DFT results

We ran optB88-vdW on SiO$_2$ (silica) in Cc, No. 9 and found that its volume is 13.7 A^3/atom. Experiment gives it a volume of 14.65 Å³/atom (diffraction).
When Mo$_7$Ir in I4/mmm, No. 139 is calculated with r²SCAN, the volume is 15.5 A^3/atom.
We ran r²SCAN+D3(BJ) on W$_2$S in P4/nmm, No. 129 and found that its volume is 16.2 A^3/atom.
We ran r²SCAN+SOC on ordered In$_{0.75}$Al$_{0.25}$Bi in R3m, No. 160 and found that its volume is 37.3 A^3/atom.
When Ir$_5$Pt in Cmmm, No. 65 is calculated with PET-MAD-S 1.6 (machine-learned potential), the volume is 14.4 A^3/atom.
We ran r²SCAN on ordered MgTe$_{0.5}$S$_{0.5}$ in Cm, No. 8 and found that its volume is 27.7 A^3/atom.
When B$_4$PAs$_2$Sb in Pmm2, No. 25 (-0.5% isotropic strain within the (100) plane) is calculated with r²SCAN, the volume is 14.1 A^3/atom.
When SrMg in Pm$\bar{3}$m, No. 221 is calculated with PBEsol, the volume is 35.2 A^3/atom.
We ran PBEsol on SrGeS2 in R-3m and found that its volume is 23.1 A^3/atom.
We ran revTPSS on Sr$_2$CaMg$_3$ in P4/mmm, No. 123 and found that its volume is 34.3 A^3/atom.
When MgPt$_2$Ga in P4/mmm, No. 123 is calculated with PET-MAD-S 1.6 (machine-learned potential), the volume is 15.0 A^3/atom.
When Cd5SSe3Te in R3m (at 8 GPa) is calculated with PBEsol, the volume is 25.3 A^3/atom.
We ran r²SCAN on Y$_3$AlIn$_2$O$_9$ in Cc, No. 9 and found that its volume is 13.2 A^3/atom.
When ordered Mg$_{0.25}$Cd$_{0.75}$S in P3m1, No. 156 (+3% [0001] uniaxial strain) is calculated with LDA, the volume is 23.8 A^3/atom.
We ran PBEsol on ordered Mg$_{0.25}$Cd$_{0.75}$S$_{0.75}$Se$_{0.25}$ in Cm, No. 8 and found that its volume is 25.0 A^3/atom.
When ordered In$_{0.5}$Ga$_{0.25}$Al$_{0.25}$Sb$_{0.75}$As$_{0.25}$ in P1, No. 1 (-1% isotropic strain within the (001) plane) is calculated with PET-MAD-S 1.6 (machine-learned potential), the volume is 29.9 A^3/atom.
When LiZrPtIn in F$\bar{4}$3m, No. 216 (-1% isotropic strain within the (001) plane) is calculated with AM05, the volume is 16.8 A^3/atom.
We ran HISS on In$_3$BSbPAs$_2$ in Cm, No. 8 and found that its volume is 24.5 A^3/atom.
We ran r²SCAN+D3(BJ)-ATM on TaSi$_5$C$_6$ in P3m1, No. 156 and found that its volume is 10.9 A^3/atom.
When Na$_2$CuSbS$_4$ in I$\bar{4}$2m, No. 121 is calculated with PET-OMAD-S (machine-learned potential), the volume is 24.0 A^3/atom.
We ran TM on ordered Ga$_{0.5}$Al$_{0.5}$P in P$\bar{4}$m2, No. 115 (under 1.5 GPa pressure) and found that its volume is 19.9 A^3/atom.
We ran PBEsol on ordered LiSn$_{0.5}$Ge$_{0.5}$Se$_{1.5}$S$_{0.5}$ in Cm, No. 8 (+1.6% isotropic strain within the (100) plane) and found that its volume is 23.0 A^3/atom.
When CdAlInGeSbAs$_3$ in P1, No. 1 is calculated with PBEsol, the volume is 26.6 A^3/atom.
When alpha-calcium is calculated with r²SCAN, the volume is 43.1 A^3/atom. As measured, it has a volume of 43.63 Å³/atom (299 K, diffraction).
When ordered W$_{0.375}$Mo$_{0.625}$ in Fmmm, No. 69 is calculated with BEEF-vdW, the volume is 16.0 A^3/atom.
We ran r²SCAN-L on HfPt$_8$ in I4/mmm, No. 139 and found that its volume is 16.0 A^3/atom.
When TaNiSi in F-43m (at 20 GPa) is calculated with AM05, the volume is 13.5 A^3/atom.
When ZrTiSb in P4/nmm, No. 129 is calculated with HSE12s, the volume is 20.3 A^3/atom.
We ran MS0 on NaGaPbO$_4$ in I$\bar{4}$, No. 82 and found that its volume is 16.6 A^3/atom.
We ran vdW-DF3-opt2 on IrCuAl2 in Fm-3m and found that its volume is 13.4 A^3/atom.
When GaAl$_2$N$_3$ in Imm2, No. 44 (under 12 GPa pressure) is calculated with PBEsol, the volume is 10.2 A^3/atom.
When ZrTiMo2N2 in Pm is calculated with PET-OMat-S (machine-learned potential), the volume is 13.0 A^3/atom.